Calculated properties

- Cu3RuO4 (P2/m, monoclinic): r²SCAN largest local moment 1.05 μB, volume magnetization μ0M 0.13 T, magnitude of the spin polarization at the Fermi level 88 %, energy gain of the FM state over the most stable alternative spin configuration -31 meV per magnetic atom
- LuVSi (P-62m, hexagonal): r²SCAN largest local moment 2.16 μB, volume magnetization μ0M 0.00 T, magnitude of the spin polarization at the Fermi level 0.00 %, energy gain of the FM state over the most stable alternative spin configuration -160 meV per magnetic atom
- FeV(BO3)2 (P21/c, monoclinic): r²SCAN+U largest local moment 4.05 μB, volume magnetization μ0M 0.00 T, energy gain of the FM state over the most stable alternative spin configuration -51 meV per magnetic atom
- Zn3NiTe5 (Pm, monoclinic): r²SCAN+rVV10 largest local moment 0.47 μB, volume magnetization μ0M 0.00 T, magnitude of the spin polarization at the Fermi level 1 %, energy gain of the FM state over the most stable alternative spin configuration -7 meV per magnetic atom
- La2MgNiO5 (I4/mmm): r²SCAN+U largest local moment 1.62 μB, volume magnetization μ0M 0.00 T, energy gain of the FM state over the most stable alternative spin configuration -110 meV per magnetic atom
- CuFeRh2O5 (Cmcm, orthorhombic): r²SCAN+U (remark: the magnetic order is undecided) largest local moment 3.41 μB, volume magnetization μ0M 0.41 T, magnitude of the spin polarization at the Fermi level 16 %, energy gain of the FM state over the most stable alternative spin configuration -17 meV per magnetic atom
- GdAlO2 (P4/mmm, tetragonal): r²SCAN largest local moment 6.90 μB, volume magnetization μ0M 0.00 T, magnitude of the spin polarization at the Fermi level 0.00 %, energy gain of the FM state over the most stable alternative spin configuration -5 meV per magnetic atom
- Zr2Mn5Sn3 (R3m, rhombohedral): r²SCAN largest local moment 3.69 μB, volume magnetization μ0M 1.04 T, magnitude of the spin polarization at the Fermi level 25 %, energy gain of the FM state over the most stable alternative spin configuration 10 meV per magnetic atom
- Mg3Mn2N4 (Cm, monoclinic): r²SCAN largest local moment 2.89 μB, volume magnetization μ0M 0.00 T, magnitude of the spin polarization at the Fermi level 100 %, energy gain of the FM state over the most stable alternative spin configuration -100 meV per magnetic atom
- MoIrAl3 (Fm-3m, cubic): r²SCAN (remark: the magnetic order is undecided) largest local moment 0.90 μB, volume magnetization μ0M 0.18 T, magnitude of the spin polarization at the Fermi level 17 %, energy gain of the FM state over the most stable alternative spin configuration 1 meV per magnetic atom
- 4H-NbSe2 (P-6m2): r²SCAN+rVV10 (remark: the magnetic order is undecided) largest local moment 0.55 μB, volume magnetization μ0M 0.15 T, magnitude of the spin polarization at the Fermi level 64 %, energy gain of the FM state over the most stable alternative spin configuration 2 meV per magnetic atom
- BaLaV4As4 (P4/mmm): r²SCAN largest local moment 1.46 μB, volume magnetization μ0M 0.00 T, magnitude of the spin polarization at the Fermi level 0.00 %, energy gain of the FM state over the most stable alternative spin configuration -92 meV per magnetic atom
- ThUTc4 (F-43m, cubic): r²SCAN largest local moment 1.83 μB, volume magnetization μ0M 0.03 T, magnitude of the spin polarization at the Fermi level 32 %, energy gain of the FM state over the most stable alternative spin configuration 13 meV per magnetic atom
- NiIr5 (Pmmn): r²SCAN (remark: the magnetic order is undecided) largest local moment 0.30 μB, volume magnetization μ0M 0.00 T, magnitude of the spin polarization at the Fermi level 0.00 %, energy gain of the FM state over the most stable alternative spin configuration -1 meV per magnetic atom
- Fe2PdS4 (C2/m): r²SCAN+rVV10 largest local moment 3.28 μB, volume magnetization μ0M 0.00 T, magnitude of the spin polarization at the Fermi level 0.00 %, energy gain of the FM state over the most stable alternative spin configuration -88 meV per magnetic atom
- NbTeF2 (P2/m): r²SCAN+rVV10 largest local moment 0.41 μB, volume magnetization μ0M 0.00 T, magnitude of the spin polarization at the Fermi level 0.00 %, energy gain of the FM state over the most stable alternative spin configuration -8 meV per magnetic atom
- AgMnSbO4F2 (P-1, triclinic): r²SCAN+U+rVV10 largest local moment 2.54 μB, volume magnetization μ0M 0.00 T, energy gain of the FM state over the most stable alternative spin configuration -8 meV per magnetic atom
- FeScO3 (Pnma, orthorhombic): r²SCAN largest local moment 3.77 μB, volume magnetization μ0M 0.00 T, energy gain of the FM state over the most stable alternative spin configuration -269 meV per magnetic atom; vs experiment: FeScO3 (R3c): ordered moment = 3.71 μB (for Fe, roughly, at 5 K)
- Cu6ThO8 (Fm-3m): r²SCAN largest local moment 0.54 μB, volume magnetization μ0M 0.00 T, energy gain of the FM state over the most stable alternative spin configuration -73 meV per magnetic atom
- Cu2MoO5 (P-1): r²SCAN+U (remark: the magnetic order is undecided) largest local moment 0.69 μB, volume magnetization μ0M 0.24 T, energy gain of the FM state over the most stable alternative spin configuration 0.0 meV per magnetic atom
- SrSnO (P-1): r²SCAN (remark: the magnetic order is undecided) largest local moment 0.21 μB, volume magnetization μ0M 0.00 T, magnitude of the spin polarization at the Fermi level 0.00 %, energy gain of the FM state over the most stable alternative spin configuration -1 meV per magnetic atom
- Zr4MnSi (P4/mcc, tetragonal): r²SCAN largest local moment 3.38 μB, volume magnetization μ0M 0.00 T, magnitude of the spin polarization at the Fermi level 0.00 %, energy gain of the FM state over the most stable alternative spin configuration -26 meV per magnetic atom
- Ca3MnAsF5 (P-3m1, trigonal): r²SCAN+U largest local moment 3.93 μB, volume magnetization μ0M 0.00 T, energy gain of the FM state over the most stable alternative spin configuration -133.7 meV per magnetic atom
- Mn4PdPt3 (I4/mmm, tetragonal): r²SCAN largest local moment 4.06 μB, volume magnetization μ0M 0.00 T, magnitude of the spin polarization at the Fermi level 0.00 %, energy gain of the FM state over the most stable alternative spin configuration -182 meV per magnetic atom
- YRu3Te3O18 (R32, rhombohedral): r²SCAN (remark: the magnetic order is undecided) largest local moment 1.45 μB, volume magnetization μ0M 0.10 T, energy gain of the FM state over the most stable alternative spin configuration -32 meV per magnetic atom
- InGeRuO6 (P312, trigonal): r²SCAN largest local moment 1.51 μB, volume magnetization μ0M 0.00 T, energy gain of the FM state over the most stable alternative spin configuration -53 meV per magnetic atom
- V5O6 (C2/m): r²SCAN largest local moment 1.81 μB, volume magnetization μ0M 0.00 T, energy gain of the FM state over the most stable alternative spin configuration -281 meV per magnetic atom
- Mo3CrRh12 (P-6m2, hexagonal): r²SCAN largest local moment 2.66 μB, volume magnetization μ0M 0.00 T, magnitude of the spin polarization at the Fermi level 0.00 %, energy gain of the FM state over the most stable alternative spin configuration -4.6 meV per magnetic atom
- Fe3Te (P63/mmc, hexagonal): r²SCAN largest local moment 2.84 μB, volume magnetization μ0M 0.00 T, magnitude of the spin polarization at the Fermi level 0.00 %, energy gain of the FM state over the most stable alternative spin configuration -16 meV per magnetic atom
- FeHfZrS5 (P21/m): r²SCAN+rVV10 largest local moment 3.00 μB, volume magnetization μ0M 0.00 T, energy gain of the FM state over the most stable alternative spin configuration -335 meV per magnetic atom
- CoTiMoS6 (Pm, monoclinic): r²SCAN+rVV10 largest local moment 1.12 μB, magnitude of the spin polarization at the Fermi level 54 %
- CsMnAs (P4/nmm): r²SCAN+rVV10 largest local moment 4.08 μB, volume magnetization μ0M 0.00 T, energy gain of the FM state over the most stable alternative spin configuration -340 meV per magnetic atom; vs experiment: ordered moment = 4.07 μB (powder, for Mn, 10 K, neutron diffraction)